Within PBEsol+D3, SeOF2 (P21/m) (at 1 GPa) (remark: doubtful: it relaxed to a cell whose proportions differ from the given one's by over 8%) is found to have a volume per atom of 13.7 Å^3/atom. As measured, SeOF2 (Pca21) at ambient pressure has a volume of 16.44 Å³/atom (diffraction). Within r2SCAN+D3(BJ), zinc-blende BeS (+1% uniaxial strain parallel to [110]) is found to have a volume per atom of 14.4 Å^3/atom. rhombohedral Sb2Te3 (R-3m) was studied in BEEF-vdW, where its volume per atom equals 34.9 Å^3/atom. Experiment gives it a volume of 31.24 Å³/atom (diffraction). AsGaInSb (#156) was studied in SCAN+rVV10, where its volume per atom equals 28.4 Å^3/atom. Al3GaN2P2 (Cmm2) was studied in PET-OMat-S (machine-learned potential), where its volume per atom equals 15.3 Å^3/atom. CaF₆He₂Ti (#225) was studied in SevenNet-l3i5 (machine-learned potential), where its volume per atom equals 14.4 Å^3/atom. Within DFT-PBEsol, La₃Lu₂S₃Se₃Y (#8) is found to have a volume per atom of 23.1 Å^3/atom. HfLuO₆Sb (#149) was studied in r2SCAN+D3(BJ), where its volume per atom equals 12.7 Å^3/atom. CMo₂ (#164) was studied in DFT (LDA), where its volume per atom equals 12.1 Å^3/atom. Within mBEEF, Al₃AsBP₃ (#25) (+0.75% (001) biaxial strain) is found to have a volume per atom of 18.6 Å^3/atom. Within rev-vdW-DF2, Al₉NbTi₂ (#69) is found to have a volume per atom of 16.0 Å^3/atom. TiNH (F-43m) was studied in DFT-r2SCAN, where its volume per atom equals 8.4 Å^3/atom. As₂NiSrV (#119) was studied in DFT-r2SCAN, where its volume per atom equals 19.8 Å^3/atom. Within PET-OMat-S (machine-learned potential), Pb₆SSe₅ (#12) (+1% (100) biaxial strain) is found to have a volume per atom of 29.8 Å^3/atom. ordered CdS₀.₂₅Se₀.₇₅ (#166) was studied in DFT-r2SCAN, where its volume per atom equals 22.3 Å^3/atom. Within DFT-PBEsol, Cs2Mg2Au2Se3S (Cm) is found to have a volume per atom of 28.2 Å^3/atom. GeO₂Sr (#59) was studied in DFT-PBEsol, where its volume per atom equals 18.9 Å^3/atom. CdI₆Sn₂ (#12) (+1% uniaxial strain parallel to [100]) was studied in r2SCAN+rVV10, where its volume per atom equals 39.4 Å^3/atom. ordered MoAs₀.₅P₀.₅ (#26) was studied in DFT-HSE06, where its volume per atom equals 15.0 Å^3/atom. Within DFT-PBEsol, Ta3Pd (Cmmm) is found to have a volume per atom of 16.8 Å^3/atom. S₂V₃ (#139) was studied in r2SCAN+D3(BJ), where its volume per atom equals 14.3 Å^3/atom. Within DFT-PBEsol, In₃Ru₂Ti₃ (#189) is found to have a volume per atom of 17.2 Å^3/atom. Within DFT-PBEsol, AuTa (#129) (-1.2% uniaxial strain parallel to [100]) is found to have a volume per atom of 17.1 Å^3/atom. BaLaNbO₆Zn (#1) was studied in SevenNet-0 (machine-learned potential), where its volume per atom equals 13.8 Å^3/atom.